ordered Cd$_{0.5}$Zn$_{0.5}$O (space group Pmmm, No. 47) / DFT-PBEsol / atomic volume: 11.4 Å3/atom
Ba1 S1 Se1 (space group Cc, No. 9) / PET-OMat-S (machine-learned potential) / atomic volume: 32.6 Å3/atom
ordered Hf$_{0.5}$Ti$_{0.5}$O$_{2}$ (space group P4/nbm, No. 125) / DFT-PBE / atomic volume: 10.5 Å3/atom
GeSi3O8 (space group P-4) / DFT-PBEsol / atomic volume: 15.2 Å3/atom
orthorhombic CsPbBr$_{3}$ / PBEsol+D3 / atomic volume: 36.2 Å3/atom; vs expt.: volume 39.83 Å³/atom (diffraction)
Pd1 Pt3 Si3 Sn1 Ti4 (space group R3m, No. 160) / DFT-r2SCAN / atomic volume: 17.5 Å3/atom
Nb1 O4 V1 (space group Cmmm, No. 65) / DFT-PBE / atomic volume: 11.1 Å3/atom
LaMnSi2 (space group Cmcm) / PET-OMat-S (machine-learned potential) / atomic volume: 18.6 Å3/atom; vs expt.: volume 18.86 Å³/atom (293 K, diffraction)
Ga1 In1 N8 Sc4 Y2 (space group Pm, No. 6) / PET-OMAD-S+D3(BJ) (machine-learned potential) / atomic volume: 11.6 Å3/atom
LaAl2Ge2 (space group P-3m1) / DFT-PBE / atomic volume: 22.9 Å3/atom; vs expt.: volume 22.43 Å³/atom (diffraction)
β-ZrNCl / vdW-DF-cx / atomic volume: 17.3 Å3/atom; vs expt.: volume 17.29 Å³/atom (diffraction)
Ag1 Al2 Ni1 (space group P2/m, No. 10) / DFT-PBE / atomic volume: 14.6 Å3/atom
Ga3Te2Se (space group Cm) / PET-OMat-S+D3(BJ) (machine-learned potential) / atomic volume: 28.2 Å3/atom
ferroelectric orthorhombic ZrO$_{2}$ / DFT-PBEsol / atomic volume: 11.2 Å3/atom; vs expt.: volume 11.28 Å³/atom (diffraction)
P1 S3 Zn1 (space group C2/m, No. 12) / PBE+D3(BJ) / atomic volume: 19.3 Å3/atom
ordered Mg$_{0.75}$Zn$_{0.25}$O (space group Pm$\bar{3}$m, No. 221) / rigid-ion Morse (force field) / atomic volume: 9.4 Å3/atom
In2Al4AsP5 (space group P3m1) / GFN1-xTB (tight binding) / atomic volume: 23.0 Å3/atom
Co3 Fe1 Ni3 Pt1 (space group P$\bar{4}$m2, No. 115) / PET-OMat-S (machine-learned potential) / atomic volume: 11.6 Å3/atom
Hf1 O4 Si1 (space group I4$_{1}$/amd, No. 141) / DFT-r2SCAN / atomic volume: 10.7 Å3/atom; vs expt.: volume 10.73 Å³/atom (diffraction)
Al2 As5 Ga2 In1 (space group R3m, No. 160) / PET-MAD-S 1.6 (machine-learned potential) / atomic volume: 23.9 Å3/atom
TiSi2O6 (space group C2/c) / PET-MAD-S 1.6 (machine-learned potential) / atomic volume: 11.7 Å3/atom
shandite-type Ni$_{3}$Sn$_{2}$S$_{2}$ / SevenNet-l3i5 (machine-learned potential) / atomic volume: 16.9 Å3/atom; vs expt.: volume 16.25 Å³/atom (diffraction)
Ge1 O8 Sn1 Zr2 (space group I$\bar{4}$2m, No. 121) / DFT-PBE / atomic volume: 11.3 Å3/atom
GeSi2O6 (space group C2) / WC / atomic volume: 12.4 Å3/atom